Cs2CaZn2S4 [C2/m] by r2SCAN → volume 27 Å³/atom
SrIn2O4 [I4/mmm] by TASK → computed band gap 1.9 eV; vs lab value: SrIn2O4 (tunnel structure, Pnma): band gap 3.6 eV
CO2 [Cmce] by SOGGA11 → hole mass (harmonic mean over directions) 3.216 m_e
V4CoSe8 [C2/m] by PET-OMat-S (machine-learned potential) → volume 18 Å³/atom
TaV3Co4Si4 [Pm] by PBEsol → formation energy -0.7 eV/atom
Ca2Li5Al2 [P4/mmm] by LDA → lowest optical phonon at the zone centre (negative if imaginary) -78.58 cm⁻¹
CsNiF3 [Pm-3m] by r2SCAN → volume 15 Å³/atom; vs lab value: CsNiF3 (P63/mmc): volume 17.60 Å³/atom (diffraction)
Ni4In3Sn2Sb [P3m1] by vdW-DF-C09 → formation energy -0.1 eV/atom
Cd4Be3S6Se [R3m] by PBEsol → formation energy -0.7 eV/atom
Yb2Eu2Bi2O [I4/mmm] by HSE06 (remark: 4f moments left out) → largest spin moment on one atom 6.723 μB
Ca3V2O7 [I4/mmm] by TASK → density of states within about 0.4 eV of the Fermi level 0.285 states/eV per atom
V2NiAl2B2 [Cmmm], (001)-plane biaxial strain: -3% by PBEsol+DMFT → largest lasting moment of a d shell in the paramagnet 0.248 μB, largest instantaneous moment of a d shell 1.819 μB, mass enhancement of the quasiparticles 1.248